CaFeNiSi2 (space group I-4m2), -3% (001) biaxial strain by WC -> V/N 14 Å³/atom
Cd6S2Se3Te (space group Pm), +0.8% axial strain in the [001] direction by Stillinger-Weber (force field) -> V/N 28 Å³/atom
La2Ni3 (space group P-3m1) by DFT (r2SCAN) -> V/N 23 Å³/atom; vs observed: La2Ni3 (Cmce): volume 19.68 Å³/atom (diffraction)
Co4MoTi5 (space group P4/mmm) by SOGGA -> V/N 13 Å³/atom
ErLiNiSn (space group F-43m) by DFT (r2SCAN) -> V/N 17 Å³/atom
HfTe5 (space group Cmcm), -1.5% axial strain in the [100] direction by rev-vdW-DF2 -> V/N 33 Å³/atom; vs observed: unstrained HfTe5 (Cmcm): volume 32.95 Å³/atom (diffraction)
Al2SSe2 (space group P-3m1) by rev-vdW-DF2 -> V/N 21 Å³/atom
V6Al2C (space group Immm) by DFT (PBEsol) -> V/N 13 Å³/atom
Ge2Ru (space group P4/mmm) by MACE-MPA-0 (machine-learned potential) -> V/N 16 Å³/atom
Hf4N4RuV (space group Cm) by DFT (PBEsol) -> V/N 12 Å³/atom
In4Sb (space group P-3m1) by TM -> V/N 25 Å³/atom
C2I4O2Pt2 (space group C2/c), at 4 GPa by PET-OMat-S+D3(BJ) (machine-learned potential) -> V/N 23 Å³/atom
Br2Cl2Ge (space group C2/c), under an applied pressure of 3 GPa by HSE06+D3 -> V/N 27 Å³/atom
GeHfO4 (space group Pmmn) by DFT (PBEsol) -> V/N 10 Å³/atom; vs observed: GeHfO4 (I41/a): volume 10.34 Å³/atom (diffraction)
As2Ca3N2SrZn2 (space group Pm) by hybrid DFT (HSE06) -> V/N 21 Å³/atom
PTa (space group I4_1md), -0.8% axial strain in the [110] direction by LAK -> V/N 16 Å³/atom
Mo3S4 (space group R-3), at 9 GPa by DFT (r2SCAN) -> V/N 18 Å³/atom; vs observed: Mo3S4 (R-3) at ambient pressure: volume 18.99 Å³/atom (diffraction)
CrHf2Pt (space group P4/mmm) by SevenNet-0 (machine-learned potential) (remark: doubtful: it relaxed to a cell whose proportions differ from the given one's by over 8%) -> V/N 17 Å³/atom
Ta5RuGe2 (space group P-4m2) by DFT (PBEsol) -> V/N 16 Å³/atom
Ir7Zn (space group Fm-3m) by DFT (PBEsol) -> V/N 14 Å³/atom
MoNb6Pd (space group Pmmm) by DFT (r2SCAN) -> V/N 17 Å³/atom
BeCu2Se4Sn (space group Fmm2) by DFT (r2SCAN) -> V/N 22 Å³/atom
Hf2Co7 (space group C2/m) by DFT (PBEsol) -> V/N 12 Å³/atom
C4Nb3ScY (space group Cm), -1.2% (001) biaxial strain by hybrid DFT (HSE06) -> V/N 13 Å³/atom